DFT results

## tetragonal LaVO4 [I41/amd, #141], indium-on-vanadium substitution, sublattice concentration 1/6
hybrid DFT (HSE06) results
remark: doubtful: the cells may be in different spin or electronic states, so their differences needn't come from the stated change
theoretical widest gap near the Fermi level: 3.993 eV
lab value: LaVO4 (P21/c): optical gap = 3.4 eV (roughly, from a Tauc plot that assumes an indirect gap, at room temperature, by diffuse reflectance, on a polycrystal)

## monoclinic SiWO5 [C2/c, #15], gallium-on-silicon substitution, sublattice concentration 1/4
DFT (LDA) results
theoretical widest gap near the Fermi level: 2.506 eV
theoretical gap between filled and empty levels: 0.000 eV

## trigonal RbAg3Te2 [P-3m1, #164], neutral lithium interstitial, 36-atom host supercell
r²SCAN+D4 results
theoretical widest gap near the Fermi level: 1.778 eV
theoretical gap between filled and empty levels: 0.000 eV

## tetragonal Ba2IrO4 [P4/mmm, #123], sulfur-on-oxygen substitution, sublattice concentration 1/16
hybrid DFT (HSE06) results
remark: not the ground state
theoretical widest gap near the Fermi level: 1.533 eV
theoretical gap between filled and empty levels: 1.533 eV
net spin moment of the cell: 12 μB
largest spin moment on one atom: 1.413 μB
lab value: Ba2IrO4 (I4/mmm): band gap = 0.11 eV (film, 295 K, optical absorption edge)

## In6GaAs7 [Cm], P substituting for As (site 3 of 7), 1 in 21
PBE0 results
theoretical widest gap near the Fermi level: 0.978 eV
theoretical gap between filled and empty levels: 0.978 eV

## Zn2GeO4 [I41/amd], Ga substituting for Ge, 1 in 4
hybrid DFT (HSE06) results
theoretical widest gap near the Fermi level: 2.712 eV
theoretical gap between filled and empty levels: 0.000 eV
net spin moment of the cell: 1 μB
largest spin moment on one atom: 0.131 μB
lab value: undoped Zn2GeO4 (R-3): band gap = 4.9 eV (300 K)

## cubic FrVN2 [Fd-3m, #227], tantalum-on-vanadium substitution, sublattice concentration 1/8
hybrid DFT (HSE06) results
theoretical widest gap near the Fermi level: 1.393 eV
theoretical gap between filled and empty levels: 1.393 eV

## tetragonal CuAlI4 [I-4, #82]
DD-RSH-CAM results
theoretical widest gap near the Fermi level: 5.358 eV
theoretical gap between filled and empty levels: 5.358 eV

## tetragonal InGa4As5 [I-4m2, #119], tellurium-on-arsenic substitution (site 2 of 3), sublattice concentration 1/15
hybrid DFT (HSE06) results
theoretical widest gap near the Fermi level: 0.765 eV
theoretical gap between filled and empty levels: 0.000 eV
lab value: Ga0.8In0.2As (alloy, F-43m): band gap = 1.13 eV (film, 300 K, direct, epitaxial single crystal on (100) GaAs, n = 1e17 to 1e18 cm-3, electroreflectance)

## In3GaS3Se3 [R3], neutral Ga vacancy, 40-atom cell
hybrid DFT (HSE06) results
remark: doubtful: a missing or small moment may come from starting with too little spin, or none
theoretical widest gap near the Fermi level: 0.571 eV
theoretical gap between filled and empty levels: 0.000 eV

## orthorhombic CdHg2Zn3Se6 [Pmm2, #25], neutral zinc-site vacancy (site 2 of 3), 24-atom host supercell
hybrid DFT (HSE06) results
theoretical widest gap near the Fermi level: 1.057 eV
theoretical gap between filled and empty levels: 0.000 eV

## GeAsSe, tellurium-on-arsenic substitution in a sheet, sublattice concentration 1/12
DFT-PBEsol results
theoretical widest gap near the Fermi level: 0.301 eV
theoretical gap between filled and empty levels: 0.000 eV